Calculated properties

Crystal & Space group & Case & Theory & Volume [Å^3/atom] & expt. \\
\hline
Ca23PdZr4O32 & Cmmm, orthorhombic & - & r2SCAN0 & 14.2 & - \\
CeCo4B & P6/mmm, hexagonal & - & r²SCAN & 12.4 & volume = 12.53 Å³/atom (diffraction) \\
MnRhBi3 & Cmmm, orthorhombic & - & r²SCAN & 25.9 & - \\
Sr4BiV6WO22 & P1 & - & r²SCAN & 13.9 & - \\
YNiRuSi2 & I-4m2 & - & r²SCAN & 15.6 & - \\
Mn3Fe2 & R-3m, rhombohedral & - & r²SCAN & 13.5 & - \\
Zn24InGa23O24N24 & Cm, monoclinic & - & r²SCAN & 11.8 & - \\
HfBeTl & Cmcm, orthorhombic & - & r2SCAN+rVV10 & 18.0 & - \\
Cu4MnTe4 & P-3m1, trigonal & - & r²SCAN & 22.9 & - \\
CuSi2 & Fm-3m, cubic & - & r²SCAN & 14.7 & - \\
monoclinic strontium aluminate & - & - & r²SCAN & 13.7 & volume = 13.71 Å³/atom (diffraction) \\
Ca2Zn2P3 & C2/m, monoclinic & - & r²SCAN & 19.8 & - \\
ordered Ta1.75Nb0.25W & Immm, orthorhombic & - & r2SCAN+rVV10 & 17.0 & - \\
CaIrZn3 & Pnma, orthorhombic & - & r²SCAN & 19.2 & - \\
Ti4BN3 & Pm-3m, cubic & - & r²SCAN & 9.9 & - \\
Sc4HfN5 & I4/m, tetragonal & no spin & r²SCAN & 11.4 & - \\